Computed values

intermetallic MnRhPdSn in F-43m, external pressure of 15 GPa
functional: DFT (PBEsol)
volume: 14.3 Å³ per atom

alpha-SnO in P4/nmm, (001) plane strained biaxially by +0.5%
functional: PBE+D3(BJ)
remark: without LO-TO splitting
highest optical phonon frequency at Γ: 441 1/cm

PdNiGeSi in Pm, at 6 GPa
functional: r2SCAN+rVV10
calculated electronic band gap: 0.00 eV

BaSrNb2O6 (barium strontium niobium oxide) in P4/mmm, external pressure of 10 GPa
functional: rev-vdW-DF2
DOS near EF (about ±0.2 eV): 0.239 states/eV per atom

Ga5BP6 in Cm
functional: DFT (PBEsol)
bulk modulus B: 94 GPa

SbAsF6 in Pm, shear strain of +5.4% between the [100] and [010] directions
functional: PBEsol+D3(BJ)
calculated electronic band gap: 4.64 eV

PtNi3SiGe3 in Pm
functional: DFT (PBE)
DOS near EF (about ±0.2 eV): 0.312 states/eV per atom

Ga2AlBAs4 in Pm, -0.75% [100] uniaxial strain
functional: GFN1-xTB (tight binding)
energy relative to the unstrained structure: 0.278 meV atom⁻¹
uniaxial normal stress (compression negative): -0.584 GPa

Pt6GeSi2 in P-6, +1% [0001] uniaxial strain
functional: DFT (PBEsol)
calculated electronic band gap: 0.00 eV

intermetallic NbCo2 in Fd-3m, same cell size and shape as NbRu2
functional: DFT (PBEsol)
DOS near EF (about ±0.2 eV): 1.927 states/eV per atom
spin polarisation near the Fermi level: -9.17 %
largest local magnetic moment (spin contribution): 1.297 μB

AgGaSSe, atomically thin sheet
functional: DFT-LDA
remark: doubtful
work function: 5.91 eV

YSc2InN4 (yttrium scandium indium nitride) in P1
functional: DFT (PBEsol)
theoretical density: 5.877 g cm⁻³
nearest-neighbor distance averaged over all atoms: 2.251 Å
unit cell dimension a: 5.670 Å
unit-cell parameter b: 6.519 Å
length of lattice vector c: 6.542 Å
average distance from the In site to the atoms in its nearest-neighbour shell: 2.316 Å

ScB7N8 in Cm, +2% [010] uniaxial strain
functional: GFN1-xTB (tight binding)
volume: 9.2 Å³ per atom

PbFe2SnO6 (lead iron tin oxide) in R3, shear strain of +4.5% between the [1-100] and [11-20] directions
functional: DFT (PBEsol)
largest local magnetic moment (spin contribution): 3.736 μB

Cu2MnSnTe4 (copper manganese tin telluride) in I-42m, external pressure of 4 GPa
functional: MACE-MPA-0 (machine-learned potential)
volume: 27.7 Å³ per atom

Ga4TeSeS2 in P3m1, +0.8% biaxial strain in the (0001) plane
functional: vdW-DF2
calculated electronic band gap: 0.23 eV

cubic CsPbBr3 in Pm-3m
functional: PBEsol+D3
bulk modulus B: 26 GPa
experimental value: CsPbBr3 (Pnma): bulk modulus = 15.5 GPa

HfV2N3 in P-3m1
functional: PET-OMAD-S (machine-learned potential)
volume: 9.5 Å³ per atom

Sc2Se2Te, atomically thin sheet, under an in-plane biaxial strain of +1.5%
functional: BLYP
remark: doubtful
E_vac − E_CBM: 4.60 eV

TaNb3C4 in P-6m2
functional: DFT (PBEsol)
DOS near EF (about ±0.2 eV): 0.484 states/eV per atom

Ge2Sb2Te5 in Cm
functional: PET-OMat-S (machine-learned potential)
volume: 32.3 Å³ per atom

cubic La2O3 in Ia-3
functional: DFT-LDA
remark: doubtful: it includes the strain energy of another functional's geometry
enthalpy of formation: -3.75 eV per atom
experimental value: La2O3 (P-3m1): formation enthalpy = -1797 kJ/mol

In3Se2S in Cm, (100) plane strained biaxially by +1%
functional: PBE+D3(BJ)
longest In bond length in the first coordination shell: 2.805 Å
strain perpendicular to the (100) plane: -0.593 %

MnMg4S5 in P3m1
functional: DFT (PBEsol)
magnetic moment: 0.50 μB per atom

intermetallic Ru2Pb3 in P-4c2
functional: DFT (PBE)
volume: 22.0 Å³ per atom

Hf2TiO6 (hafnium titanium oxide) in Immm
functional: DFT (PBEsol)
volume: 10.1 Å³ per atom

SrHg2PAs in P4mm
functional: PET-OMAD-S (machine-learned potential)
remark: without LO-TO splitting
highest optical phonon frequency at Γ: 267 1/cm

ZrTiO4 (zirconium titanium oxide) in P2/c
functional: DFT (PBE)
remark: without LO-TO splitting
highest optical phonon frequency at Γ: 780 1/cm
experimental value: ZrTiO4 (zirconium titanate, Zr/Ti disordered, Pbcn): highest zone-centre phonon = 790 cm⁻¹ (powder, Raman spectroscopy)

NbWTe4 (niobium tungsten telluride), atomically thin sheet, under an in-plane biaxial strain of +1.5%
functional: r2SCAN meta-GGA
DOS near EF (about ±0.2 eV): 0.580 states/eV per atom
energy relative to the unstrained structure: 4.045 meV atom⁻¹
average in-plane stress (tensile positive): 1.252 N/m

RuCoAl2 in Fm-3m
functional: SevenNet-l3i5 (machine-learned potential)
volume: 12.7 Å³ per atom

WReS2Se2 in P3m1
functional: PBE+D3(BJ)
theoretical density: 8.996 g cm⁻³
nearest-neighbor distance averaged over all atoms: 2.441 Å
unit cell dimension a: 3.188 Å
length of lattice vector c: 24.84 Å
⟨dNN⟩ (W site, 6-fold coordination): 2.467 Å

MnSiO3 in R-3
functional: r2SCAN meta-GGA
enthalpy of formation: -2.54 eV per atom
experimental value: MnSiO3 (P-1): formation enthalpy = -302 kcal/mol (298 K)